Compound & Space group & System & Theory & Volume [Å3/atom] & experimental value \\
\hline
Li2W2O7 & P-1 & +2% biaxial strain in the (001) plane & r²SCAN & 12.6 & unstrained Li2W2O7 (P-1): volume = 12.26 Å³/atom (diffraction) \\
TaW$_4$GeSi$_9$ & I4mm & under biaxial strain of -1% in the (001) plane & GGA-PBE & 13.8 & - \\
NbMo$_3$S$_8$ & Imm2 & uniaxial strain ∥ [100]: -2.4% & PBE+D3(BJ) & 17.2 & - \\
rock-salt titanium nitride & Fm-3m & pressurized to 10 GPa & GGA-PBE & 9.3 & TiN (Fm-3m) at ambient pressure: volume = 9.49 Å³/atom (diffraction) \\
ordered InP$_{0.25}$Sb$_{0.75}$ & P-4m2 & - & GGA-PBEsol & 32.2 & - \\
Sr$_2$OCl$_2$ & Cmmm & pressurized to 3 GPa & GGA-PBE & 23.0 & - \\
Au$_2$BiSbS$_4$ & Cc & uniaxial strain ∥ [001]: +1% & GGA-PBE & 34.1 & - \\
ordered GaP$_{0.4}$As$_{0.6}$ & Cm & - & GGA-PBEsol & 21.6 & - \\